At the SevenNet-0 (machine-learned potential) level, SnGeCO [R3m] shows an elastic constant C44 of 28.58 GPa, a Poisson's ratio (Hill average) of 0.411, a longitudinal speed of sound in a polycrystal of 4.684 km/s, a transverse speed of sound in a polycrystal of 1.823 km/s and an elastic Debye temperature of 246.8 K.
According to MACE-MPA-0 (machine-learned potential), Mn6IrNi [P4/mmm] has an elastic constant C44 of 156.1 GPa, a Poisson's ratio (Hill average) of 0.161, a longitudinal speed of sound in a polycrystal of 5.201 km/s, a transverse speed of sound in a polycrystal of 3.305 km/s and an elastic Debye temperature of 473.9 K.
According to DFT (r2SCAN), Au [Fm-3m] has an elastic constant C44 of 26.60 GPa, a Poisson's ratio (Hill average) of 0.442, a longitudinal speed of sound in a polycrystal of 3.103 km/s, a transverse speed of sound in a polycrystal of 1.002 km/s and an elastic Debye temperature of 130.7 K. As measured, Au (Fm-3m) has a C44 of 40 GPa (single crystal), a Poisson's ratio of 0.42 (fcc, as drawn), a longitudinal speed of sound of 3.24 km/s (polycrystal, 295 K), a transverse speed of sound of 1200 m/s (293 K, hard-drawn) and a Debye temperature of 164 K (calorimetric, low temperature).
At the SevenNet-0 (machine-learned potential) level, tetragonal AgLiO [P4/mmm] shows an elastic constant C44 of 17.08 GPa, a Poisson's ratio (Hill average) of 0.299, a longitudinal speed of sound in a polycrystal of 4.589 km/s, a transverse speed of sound in a polycrystal of 2.457 km/s and an elastic Debye temperature of 353.9 K.
According to DFT (PBEsol), HfOS [P213] has an elastic constant C44 of 63.85 GPa, a Poisson's ratio (Hill average) of 0.323, a longitudinal speed of sound in a polycrystal of 5.296 km/s, a transverse speed of sound in a polycrystal of 2.706 km/s and an elastic Debye temperature of 367.0 K.
At the PET-MAD-S 1.6 (machine-learned potential) level, In4GaP2As3 [R3m] shows an elastic constant C44 of 25.34 GPa.
At the SevenNet-0 (machine-learned potential) level, hexagonal Cu5In3 [P-6m2] shows an elastic constant C44 of 10.72 GPa, a Poisson's ratio (Hill average) of 0.428, a longitudinal speed of sound in a polycrystal of 3.735 km/s, a transverse speed of sound in a polycrystal of 1.326 km/s and an elastic Debye temperature of 176.7 K.
At the DFT-LDA level, CuPt-type As2GaIn shows an elastic constant C44 of 30.75 GPa.